LDA predicts that Al2Se3 in Cmc21 has a formation energy from the elements of -0.86 eV/atom. When Al2Se3 (Cc) is measured, the formation enthalpy is -569 kJ/mol (298 K, thermochemical tables).

PBEsol predicts that arsenic substituting for sulfur in Rh2CoS4 in Fd-3m (6.25% As doping) has a N(E) within ~0.4 eV of E_F of 0.537 states/eV per atom.

HISS predicts that Y6As2SbBi3 in P-1 has a N(E) within ~0.4 eV of E_F of 0.087 states/eV per atom.

r2SCAN predicts that the beta-NaFeO2-type SnMgN2(1 0 0) surface (14.8-Å-thick slab) has an ionization potential (IP) of 4.83 eV.

HSE12s predicts that the (010) surface of Co2AgCu2Al5 in Cm (8.0 Å film) has a work function φ of 4.55 eV.

PBEsol predicts that WC-type ZrSe has a volume of 19.4 Å3/atom.

sX-LDA predicts that the (010) surface of Cd2ZnSeTe2 in Cmc21 (11.4 Å film) has a calculated E_g (direct) of 1.849 eV.

PET-MAD-S 1.6 (machine-learned potential) predicts that La4SiP2Se in P-1 has a volume of 28.5 Å3/atom.